When a 2D form of Ca1 Cd1 H4 O4 (space group #10) (2-layer stack) is calculated with HSE06@PBE, the ionization energy is 5.90 eV.
When the (11-20) face of Cs2 F1 I1 (space group #166) (t_film = 9.6 Å) is calculated with DFT (PBE), the ionization energy is 5.16 eV.
When the (11-20) face of Cd2 Mg1 Se1 Te2 (space group #156) (t_film = 6.8 Å) is calculated with WC, the ionization energy is 5.52 eV.
We ran rev-vdW-DF2 on a 2D form of I1 P1 Zn2 (space group #160) (4-layer stack) (remark: doubtful: the result may have an error that comes from the set-up or the analysis) and found that its ionization energy is 4.18 eV.
We ran r2SCAN meta-GGA on the (010) face of Al1 In2 P3 (space group #9) (t_film = 10.5 Å) and found that its ionization energy is 5.55 eV.
When the (010) surface of CdZnSe2 (space group Cm) (6.2 Å film) is calculated with DFT-LDA, the ionization energy is 5.96 eV.
When the (110) face of Pb1 Sn4 Te5 (space group #139) (t_film = 9.7 Å) is calculated with RPBE, the ionization energy is 4.24 eV.
When the (11-20) face of As2 Ga3 Sb1 (space group #156) (t_film = 8.2 Å) is calculated with HSE06 hybrid DFT, the ionization energy is 5.19 eV.
We ran HSE06 hybrid DFT on a 2D form of O1 Tl2 (space group #166) (4-layer stack) and found that its ionization energy is 5.06 eV.
When the (0001) face of beta-Si₃N₄ (t_film = 5.8 Å) is calculated with DFT-LDA, the ionization energy is 6.47 eV.
We ran DFT (PBEsol) on the (11-20) face of As1 Ga2 In3 P4 (space group #160) (t_film = 8.2 Å) and found that its ionization energy is 5.12 eV.
When the (001) face of moganite (SiO₂) (t_film = 3.4 Å) is calculated with r2SCAN meta-GGA, the ionization energy is 8.77 eV. As measured, SiO2 (amorphous) has an ionisation energy of 9.4 eV.
We ran PBE+D3(BJ) on a 2D form of Cl1 Ga1 Te1 (space group #58) (1L nanosheet) and found that its ionization energy is 6.50 eV.
We ran PBE+D2 on a 2D form of 4H-SnS₂ (3-layer stack) and found that its ionization energy is 6.66 eV. As measured, SnS2 (P-3m1) has an ionisation energy of 6.44 eV (single crystal, 300 K, slight surface contamination, possible band bending, XPS).
When a sheet of alpha-SnO (space group P4/nmm) (2 layers) is calculated with DFT-LDA, the ionization energy is 4.65 eV. Experiment gives SnO (P4/nmm) an ionisation energy of 4.65 eV (film, p-type, measured in air, photoelectron spectroscopy in air).
When a sheet of 3R-WS2 (space group R3m) (2 layers) is calculated with HSE06@PBE (remark: doubtful), the ionization energy is 5.41 eV. Measurements on WS2 (R3m) find an ionisation energy of 5.74 eV (film, 1 layer).
We ran DFT (PBEsol) on the (100) face of Cd4 Mg1 Se2 Te3 (space group #119) (t_film = 9.0 Å) and found that its ionization energy is 5.36 eV.
When a sheet of Hf3S5Se (space group Cm) (2 layers) is calculated with optB88-vdW, the ionization energy is 6.33 eV.
When the (11-20) face of As2 In3 Sb1 (space group #156) (t_film = 6.6 Å) is calculated with DFT-LDA, the ionization energy is 4.93 eV.
When the (110) face of Al1 N1 (space group #216) (t_film = 6.2 Å) is calculated with HSE06@PBE, the ionization energy is 6.64 eV. In the lab, Al1 N1 (P63mc) shows an ionisation energy of 9.5 eV (air-exposed epitaxial film, unchanged after sputter and anneal, synchrotron ARUPS).
When the (010) surface of In2AlPAs2 (space group Imm2) (6.2 Å film) is calculated with r2SCAN meta-GGA, the ionization energy is 5.25 eV.
When the (110) face of N5 Sc3 Y2 (space group #139) (t_film = 9.3 Å) is calculated with DFT (PBEsol), the ionization energy is 3.26 eV.
When the (0001) surface of α-Ga2O3 (space group R-3c) (4.5 Å film) is calculated with PBE+D3(BJ), the ionization energy is 6.17 eV.
We ran DFT (PBE) on the (11-20) surface of GaAlNAs (space group P3m1) (5.4 Å film) and found that its ionization energy is 5.11 eV.